We ran PBEsol on Ca$_3$CdO$_4$ (Cmmm) and found that its ΔE$_f$ is -2.57 eV per atom.

When SrRh$_2$GeP (I4mm) is calculated with BEEF-vdW (remark: doubtful: it relaxed to a cell whose proportions differ from the given one's by over 8%), the V/N is 19.6 Å³ per atom.

We ran HSE06+D3 on gamma′-GaSe (R-3m) (-4.5% biaxial strain in the (0001) plane, other dimensions held) and found that its calculated smallest direct gap is 2.850 eV, its strain energy is 42.64 meV/atom and its direction-averaged in-plane stress σ$_{ip}$ (positive for tension) is -6.590 GPa. In experiments on unstrained GaSe (ε, P-6m2), the smallest direct gap is 2.03 eV (single crystal, 300 K, from excitonic lineshape fit to absorption edge, E perpendicular to c, optical absorption).

When BaZnBO$_3$F (P-6) is calculated with HSE06, the calculated bandgap is 5.47 eV. When it is measured, the optical gap is 5.56 eV (UV cut-off).

When Ag2BeSe4Sn (I-4, #82) is calculated with r2SCAN+D3(BJ), the calculated smallest direct gap is 0.872 eV.

We ran GAM on MgHgZnCdTe4 (Cm) (remark: without LO-TO splitting) and found that its top zone-centre optical mode is 228 1/cm.

We ran LDA on MgGa$_2$Se$_4$ (P-42m) and found that its lowest q = 0 optical phonon frequency ν$_{opt}$ (minus sign if imaginary) is 74.42 1/cm.

We ran TASK on La$_2$Mn$_2$O$_3$Te$_2$ (I4/mmm) (on the lattice of La2Mn2O3Se2) and found that its net magnetic moment μ is 0.00 μB per atom.